Computed values

MACE-MPA-0+D3(BJ) (machine-learned potential) gives PtHfS4 (P2/m, No. 10) (+1.6% biaxial strain in the (001) plane) a volume of 20 Å³/atom. PET-OMAD-S (machine-learned potential) gives Cd4S3Se (Cm) (-4.5% biaxial strain in the (001) plane) a volume of 25 Å³/atom. SCAN gives Al2NiPt (P2_1, No. 4) (+1.6% biaxial strain in the (010) plane) a volume of 13 Å³/atom. PET-MAD-S 1.6 (machine-learned potential) predicts that AlScBiN3 (P3m1, No. 156) has a volume of 12 Å³/atom. DFT (PBE) gives Pb2ZrHfO6 (P4mm) a volume of 15 Å³/atom. optB88-vdW predicts that GaZnS2Cl (P2/m, No. 10) has a volume of 21 Å³/atom. PET-OMat-S (machine-learned potential) gives Nb2Ru3Co3 (P-4m2) (+1% uniaxial strain along [100]) a volume of 14 Å³/atom. DFT (LDA) predicts that CdHgZn3S5 (R3m) has a volume of 21 Å³/atom. PBE+D3(BJ) predicts that Se (Pm-3m, No. 221) has a volume of 22 Å³/atom. As measured, Se (P21/c) has a volume of 30.28 Å³/atom (diffraction). optB88-vdW gives CdI2-type PtSe2 (-1% uniaxial strain along [1-100]) (remark: doubtful: it relaxed to a cell whose proportions differ from the given one's by over 8%) a volume of 22 Å³/atom. Experimentally, unstrained PtSe2 (P-3m1) has a volume of 20.18 Å³/atom (diffraction). PBE+D3(BJ) gives SnPtS4 (C2/m) (-1.5% biaxial strain in the (001) plane) a volume of 20 Å³/atom. CHGNet 0.3.0 (machine-learned potential) predicts that altaite (PbTe) (+0.75% uniaxial strain along [111]) has a volume of 36 Å³/atom. As measured, unstrained PbTe (Fm-3m) has a volume of 33.61 Å³/atom (298 K, diffraction).